First-principles data

DFT-PBEsol run on Co1 Ni2 Pt1 Si4 (space group Pm), +2% uniaxial strain along [100] finished: atomic volume = 12.5 Å3/atom
MACE-MPA-0 (machine-learned potential) run on C3 Mo4 Ta2 (space group C2/m), -0.8% biaxial strain in the (001) plane finished: atomic volume = 12.8 Å3/atom
optPBE-vdW run on Hf2 O8 Ti1 V1 (space group C222) finished: atomic volume = 12.8 Å3/atom
DFT-HSE06 run on BaSr3Pt4Te4 (space group C2/m), -0.5% uniaxial strain along [010] finished: atomic volume = 27.0 Å3/atom
MACE-MPA-0 (machine-learned potential) run on Al3 Ca2 Ga1 Se8 (space group Pm) finished: atomic volume = 26.2 Å3/atom
GFN1-xTB (tight binding) run on ordered Ga0.6Al0.4As (space group I-4m2), +3% uniaxial strain along [100] finished: atomic volume = 23.3 Å3/atom
DFT-HSE06 run on Au2 In1 Ti3 (space group P4/mmm), at 8 GPa (remark: doubtful) finished: atomic volume = 16.7 Å3/atom
r2SCAN+D3(BJ) run on S1 Te5 Ti3 (space group P3m1) finished: atomic volume = 25.9 Å3/atom
MACE-MPA-0 (machine-learned potential) run on Co1 Hf1 Mn1 Rh1 (space group F-43m), +0.5% uniaxial strain along [001] finished: atomic volume = 14.9 Å3/atom
DFT-r2SCAN run on Pd2 S2 Se1 Te1 (space group P1), -1% biaxial strain in the (001) plane finished: atomic volume = 23.0 Å3/atom
DFT-r2SCAN run on La3 N6 Ni2 (space group I4/mmm) finished: atomic volume = 13.3 Å3/atom
PET-OMat-S (machine-learned potential) run on Ge1 N1 Ta3 (space group Cmcm) finished: atomic volume = 14.5 Å3/atom
MACE-MPA-0 (machine-learned potential) run on Pd6 Pt1 (space group C2/m) finished: atomic volume = 15.5 Å3/atom
DFT-r2SCAN run on Hg3 S6 Te2 Zn5 (space group P3m1) finished: atomic volume = 24.1 Å3/atom
DFT-r2SCAN run on Pd1 Ru6 Sn4 (space group P3m1), at 3 GPa (remark: doubtful) finished: atomic volume = 16.7 Å3/atom
vdW-DF3-opt1 run on Hg3 Mg2 Si4 Sr2 Zn1 (space group Cm) finished: atomic volume = 21.5 Å3/atom
rev-vdW-DF2 run on selenium(IV) oxide (space group Pmc2_1), -1% biaxial strain in the (010) plane (remark: doubtful: it relaxed to a cell whose proportions differ from the given one's by over 8%) finished: atomic volume = 14.1 Å3/atom; vs measured: unstrained SeO2 (P42/mbc): volume = 14.65 Å³/atom (173 K, diffraction)
DFT-PBEsol run on Ag2 Bi4 Mg2 Sr3 (space group P-3m1) finished: atomic volume = 30.2 Å3/atom
DFT-r2SCAN run on In4 N3 P1 (space group Pm) finished: atomic volume = 17.8 Å3/atom
DFT-r2SCAN run on ordered Cd0.8Hg0.2O (space group I4/m) finished: atomic volume = 13.5 Å3/atom
r2SCAN+D3(BJ) run on Bi4 S1 Se3 Te2 (space group R3m) finished: atomic volume = 30.3 Å3/atom
SG4 run on Al1 Y1 Zn1 (space group P6_3/mmc) finished: atomic volume = 20.1 Å3/atom
SevenNet-0 (machine-learned potential) run on Hf3 Nb1 O8 (space group Cmmm) finished: atomic volume = 10.9 Å3/atom
PET-OMat-S (machine-learned potential) run on Co1 Cu3 Fe2 (space group Pm) finished: atomic volume = 11.6 Å3/atom
SevenNet-0 (machine-learned potential) run on Co1 Si1 Sm1 (space group P4/nmm), at 6 GPa finished: atomic volume = 17.0 Å3/atom
PET-OMat-S (machine-learned potential) run on Ga2 La1 Pd2 Pt1 (space group Cmmm), -1.2% biaxial strain in the (010) plane finished: atomic volume = 18.5 Å3/atom
optB88-vdW run on Ga2 Ti1 Zn1 (space group P4/mmm) finished: atomic volume = 15.2 Å3/atom
DFT (LDA) run on Sr2PdPt5Al4 (space group Cmmm) finished: atomic volume = 17.5 Å3/atom
DFT-PBEsol run on delafossite silver aluminum oxide (space group R-3m) finished: atomic volume = 11.0 Å3/atom; vs measured: AgAlO2 (P63/mmc): volume = 11.09 Å³/atom (diffraction)
rVV10 run on C6H14O5 (space group C2), at 3 GPa finished: atomic volume = 6.9 Å3/atom
MS-PBEl run on Ag1 Al5 Ni1 Rh1 (space group P3m1) finished: atomic volume = 15.3 Å3/atom
DFT-r2SCAN run on Br6 Cs1 K1 W1 (space group F-43m) finished: atomic volume = 32.9 Å3/atom